Simulation summary

Calculations on Hf2N4NbZr (P2/m) ((001) biaxial strain, ε = +1.2%) with DFT (PBE) yield a mean atomic volume of 12 Å^3/atom.
Calculations on BaCs2S4Zr (P-3m1) (at 0.5 GPa) with DFT (PBE) yield a mean atomic volume of 31 Å^3/atom.
Calculations on AlBe3Bi2P (P-6m2) with DFT (r2SCAN) yield a mean atomic volume of 20 Å^3/atom.
With MACE-MPA-0 (machine-learned potential), we obtain for rock-salt LuBi (Fm-3m) a mean atomic volume of 30 Å^3/atom.
With DFT (r2SCAN), we obtain for In2O3 (C2/m) (-2% biaxial strain in the (100) plane) a mean atomic volume of 13 Å^3/atom. As measured, unstrained In2O3 (R-3c) has a volume of 12.61 Å³/atom (diffraction).
With PET-MAD-S 1.6 (machine-learned potential), we obtain for Ti2W3 (Fmmm) ((010) biaxial strain, ε = -2.25%) a mean atomic volume of 16 Å^3/atom.
With PET-MAD-S 1.6 (machine-learned potential), we obtain for C3Mo2SiZr2 (P6_3mc) (+0.75% uniaxial strain parallel to [1-100]) a mean atomic volume of 13 Å^3/atom.
With DFT (PBEsol), we obtain for C2Na2Pd (P-3m1) a mean atomic volume of 18 Å^3/atom.